Simulation summary

When GaK3CsI5 in P1 is calculated with HSE06 hybrid DFT, the computed band-gap energy is 3.83 eV.
When W2CSi in Imm2 is calculated with HSE03, the computed band-gap energy is 0.00 eV.
When Sn2Cu2Pt in P-6m2 is calculated with MS2, the computed band-gap energy is 0.00 eV.
When CdMnTe2 in P-4m2 is calculated with PBEsol+SOC, the net magnetic moment μ is 1.25 μB/atom.
We ran r2SCAN+SOC on Au2PdBa in R-3m and found that its volume is 25.5 Å³/atom.
When In4SnSe7 in P-3m1 is calculated with rVV10 (remark: without LO-TO splitting), the top zone-centre optical mode is 182 1/cm.
We ran r2SCAN+D3(BJ) on ZnBiI in Cmcm (-1.6% uniaxial strain along [001]) and found that its strain energy per atom is 1.183 meV atom⁻¹ and its uniaxial tensile stress (negative in compression) is -0.671 GPa.
When Ti2CuAl in Pmmm is calculated with GGA-PBEsol, the formation energy from the elements is -0.24 eV per atom.
When GaAlNa2S4 in I-4 is calculated with DFT-LDA, the Debye temperature derived from elastic moduli is 233.5 K.
We ran r2SCAN meta-GGA on tialite (TiAl2O5) (uniaxially strained by +2.4% along [010], zero transverse strain) and found that its mean nearest-neighbor separation is 1.865 Å, its minimum first-shell distance around O is 1.845 Å and its maximum distance from O to its first-shell neighbors is 2.150 Å.
We ran GGA-PBEsol on K2TeBr4I2 in C2/m and found that its formation energy from the elements is -1.10 eV per atom.
We ran optB88-vdW on IrPt2Ag in Pmmm and found that its formation energy from the elements is 0.13 eV per atom.
We ran r2SCAN+SOC on RuB2 in Pmmn (+1% equibiaxial strain in (100)) and found that its volume is 9.1 Å³/atom. Experiment gives unstrained RuB2 (Pmmn) a volume of 8.97 Å³/atom (diffraction).
When In4AlAs3Sb2 in R3m (-1.5% biaxial strain in the (0001) plane) is calculated with r2SCAN meta-GGA, the a-axis lattice constant is 4.318 Å, the lattice parameter c is 54.45 Å, the crystal density is 5.409 g/cm3, the mean nearest-neighbor separation is 2.642 Å, the minimum first-shell distance around As is 2.585 Å and the maximum distance from As to its first-shell neighbors is 2.650 Å.
We ran DFT-LDA on ZrTiPd in I4mm and found that its DOS near E_F (about ±0.2 eV) is 0.817 states/eV per atom and its mean Fermi velocity ⟨v_F⟩ is 3.183 10⁵ m/s.
When NiAs-type BaO in P63/mmc (+2% biaxial strain in the (10-10) plane, other dimensions held) is calculated with B3PW91, the computed E_g (direct) is 4.239 eV. In experiments on unstrained BaO (NaCl type, Fm-3m), the smallest direct gap is 3.98 eV (single crystal, 2 K, direct gap at X point).
We ran r2SCAN meta-GGA on SnHg4Se5 in I4/mmm and found that its crystal density is 9.024 g/cm3, its mean nearest-neighbor separation is 2.841 Å, its a-axis lattice constant is 4.073 Å, its lattice parameter c is 29.19 Å and its mean bond length between the Hg site and its 6 nearest neighbours is 2.899 Å.
When Au3Mg in I4/mmm is calculated with r2SCAN+SOC, the volume is 17.1 Å³/atom. Measurements on Au3Mg (Cmcm) find a volume of 16.92 Å³/atom (diffraction).
When Bi2BeK4 in R-3m is calculated with PET-OMat-S (machine-learned potential), the formation energy from the elements is -0.25 eV per atom.
We ran r2SCAN meta-GGA on Ca2KRbSb2 in P4mm and found that its conduction-band effective mass is 0.69 m0.
When Zn2Mg2CdSe5 in R3m is calculated with SevenNet-l3i5 (machine-learned potential) (remark: without LO-TO splitting), the top zone-centre optical mode is 296 1/cm.
We ran HSE06 hybrid DFT on Zr3ScIn2Al2 in I4mm and found that its computed band-gap energy is 0.00 eV.
We ran SevenNet-0 (machine-learned potential) on Pd2B in C2/m (remark: doubtful: it relaxed to a cell whose proportions differ from the given one's by over 8%) and found that its formation energy from the elements is -0.18 eV per atom.
We ran rMS-RPBEl on Ti3VSi2Ge2 in Pm and found that its DOS near E_F (about ±0.2 eV) is 0.579 states/eV per atom.